## Al4As3Sb in I212121
DD-PBE0 results
optical absorption threshold at 10 per micron: 2.964 eV
optical reflectivity at a wavelength of 589 nm: 29.38 %
n(589 nm): 3.367
k (589 nm): 0.040
n(193 nm): 1.284
k (193 nm): 2.702

## phosphorus trihydride in Ama2, No. 40
rev-vdW-DF2 results
remark: doubtful
mean atomic volume: 13.9 Å3/atom

## Ag3 Fr1 Rb2 Sb2 in R-3m, No. 166
BEEF-vdW results
formation energy per atom: -0.37 eV per atom

## In3 Nb2 Sc1 in Cmmm, No. 65
DFT-PBEsol results
mean atomic volume: 19.6 Å3/atom

## Mn4 Ni1 Ta5 in P4/mmm, No. 123, +1% (001) biaxial strain
GAM results
calculated VBM–CBM gap: 0.00 eV

## Co2 Mg3 Sc2 in C2/m, No. 12, ε_[001] = -2.4%, uniaxial
DFT (LDA) results
DOS near E_F (about ±0.2 eV): 0.694 states/eV per atom

## Y5BSe4 in I4/m
DFT (r2SCAN) results
formation energy per atom: -1.80 eV per atom

## Cr1 In1 in Fd-3m, No. 227
DFT-PBEsol results
DOS near E_F (about ±0.2 eV): 0.626 states/eV per atom
avg. Fermi velocity v_F: 3.509 10⁵ m/s
maximum site-projected spin moment: 3.266 Bohr magnetons

## Hf2CoAl4 in Cm
DFT (LDA) results
calculated VBM–CBM gap: 0.00 eV

## Hf2 S1 Se5 Sn1 in P3m1, No. 156, +2% (0001) biaxial strain
MGGAC results
directionally averaged hole effective mass (harmonic mean): 0.357 m_0

## Cu1 F6 Rb1 in R-3, No. 148
DFT-PBEsol results
remark: doubtful: two programs disagree under PBEsol
average electron effective mass: 4.97 m_0

## InS in I4/mmm
DFT (r2SCAN) results
mean atomic volume: 22.4 Å3/atom
lab value: InS (Pnnm): volume = 23.29 Å³/atom (diffraction)

## B20 RuGe in P213, -0.75% uniaxial strain along [001]
DFT (r2SCAN) results
calculated density: 10.09 g/cm³
mean NN distance: 2.450 angstrom
shortest bond length from Ru to its first coordination sphere: 2.450 angstrom
maximum distance from Ru to its first-shell neighbors: 2.976 angstrom
avg. transverse strain ε_T: 0.284 %

## Ti2 Zn1 Zr2 in Cmmm, No. 65
DFT-PBEsol results
mean atomic volume: 18.3 Å3/atom

## Co4 Fe1 Ti1 in F-43m, No. 216
MACE-MPA-0 (machine-learned potential) results
remark: without LO-TO splitting
highest optical phonon frequency at Γ: 395 cm-1

## Co3 Mn1 in P63/mmc, No. 194, at the lattice parameters of WCo3
hybrid DFT (HSE06) results
DOS near E_F (about ±0.2 eV): 0.320 states/eV per atom
spin polarization near the Fermi level: -32.91 %
maximum site-projected spin moment: 3.909 Bohr magnetons
lab value: unstrained Co0.75Mn0.25 (alloy, Fm-3m): ordered moment = 0.6 μB (for Co, average moment)

## Br1 Pd1 Se1 in C2/m, No. 12
HLE16 results
average electron effective mass: 0.64 m_0

## In8Sb2AsP3 in Pm
DFT (r2SCAN) results
formation energy per atom: -0.11 eV per atom

## CdPo in F-43m
PBEsol+SOC results
formation energy per atom: -0.11 eV per atom

## A15 trimolybdenum silicide, +3% (001) biaxial strain
revTPSS results
mean atomic volume: 15.2 Å3/atom
lab value: unstrained Mo3Si (Pm-3n): volume = 14.61 Å³/atom (diffraction)

## Sr2ZrPt3Sb4 in P-4m2, -2.4% biaxial strain in the (001) plane
LDA+SOC results
calculated VBM–CBM gap: 0.00 eV

## ZrO2 in P42/nmc, +1.5% shear strain between [100] and [001]
hybrid DFT (HSE06) results
remark: doubtful
directionally averaged hole effective mass (harmonic mean): 1.490 m_0

## C4H12CuN2O4 in P21/c, at 0.5 GPa
DD-r2SCANH results
maximum site-projected spin moment: 0.768 Bohr magnetons

## Co2 Hf1 In2 Ir2 Zr1 in P-4m2, No. 115
SevenNet-0 (machine-learned potential) results
C44: 48.44 GPa
Poisson's ratio (Hill): 0.432
polycrystalline longitudinal sound velocity: 4.070 km s⁻¹
transverse wave speed c_T in a polycrystalline solid: 1.412 km s⁻¹
Debye temperature from elastic constants: 187.3 K